C2SiW (space group P3m1) | GGA-PBEsol | density 8.533 g/cm³ | mean distance to the nearest neighbour 1.935 Å | lattice constant a 3.092 Å | lattice constant c 11.09 Å | mean distance from the W site to its 4 nearest neighbours 2.039 Å
NbO4Zr (space group R-3m) | GGA-PBE | density of states within about 0.2 eV of the Fermi level 0.952 states/eV per atom
GeO2Zn (space group Cmc21) | GGA-PBEsol | formation energy -1.2 eV per atom
anti-ThCr2Si2-type Er2BiO2 (space group I4/mmm), at 12 GPa | MACE-MPA-0 (machine-learned potential) | volume 18 Å³ per atom
HfNBr (space group Pmmn), at 4 GPa | PBE0@PBE | calculated band gap 4.0 eV
FeNi3 (space group C2/m), +1% biaxial strain in the (001) plane | revPBE | volume 11 Å³ per atom; vs measured: unstrained FeNi3 (Pm-3m): volume = 11.14 Å³/atom (diffraction)
BrOY, sheet | DFT-LDA | mean in-plane Young's modulus of the sheet 120.3 N/m
Br7ClTaY (space group P1), +2.4% biaxial strain in the (100) plane | optB88-vdW | calculated band gap 1.4 eV